Simulation summary

| compound | symmetry | experimental value | functional | atomic volume [Å^3/atom] |
|---|---|---|---|---|
| C32H24Cl2Cu2N4O6 | P-1 | - | r2SCAN+rVV10 | 10 |
| Mn2Ga5 | P4/mbm | volume = 15.19 Å³/atom (293 K, diffraction) | r²SCAN | 15 |
| NbW2Mo | F-43m | - | r²SCAN | 16 |
| Mn3Ru3ZnP4 | P-6m2 | - | r²SCAN | 13 |
| C2H7FeO8P | P21/c | volume = 8.67 Å³/atom (130 K, diffraction) | r2SCAN+U+rVV10 | 8 |
| Dy2Rh3Sn5 | Cmc21 | - | r²SCAN | 21 |
| Ba8IrAg2Au | P2/m | - | r²SCAN | 48 |
| Cs3Ce2ZrS6 | C2/m | - | r2SCAN+rVV10 | 29 |
| BaMgSn6 | P4/mmm | - | r²SCAN | 31 |
| aluminum phosphite (Al2(HPO3)3) | P6_3/m | volume = 11.14 Å³/atom (293 K, diffraction) | r²SCAN | 11 |
| CsTl2YI6 | R3 | - | r2SCAN+rVV10 | 48 |
| Ti4GaAlC2 | P-6m2 | - | r²SCAN | 14 |
| La2Pd3Al | P6_3/mmc | - | r²SCAN | 20 |
| Mg3Ni2AuIn3 | P-62m | - | r²SCAN | 18 |
| Hf2Co2Ga | P4/mbm | - | r²SCAN | 16 |
| BaLaON | Pca2_1 | - | r²SCAN | 23 |
| La8RuAu5 | I-4 | - | r²SCAN | 29 |
| C22H24CuN4O4 | P-1 | - | r2SCAN+rVV10 | 9 |
| La2NiSi3 | Fmmm | - | r²SCAN | 21 |
| NaLi2Sc3S6 | C2/m | - | r²SCAN | 19 |
| Ca2RhPt3Ga4 | P-4m2 | - | r²SCAN | 19 |
| Ca2Rh3Ir | R-3m | - | r²SCAN | 18 |
| HgAlF5 | Immm | - | r²SCAN | 14 |
| AcCoAsO6 | C2 | - | r2SCAN+U | 13 |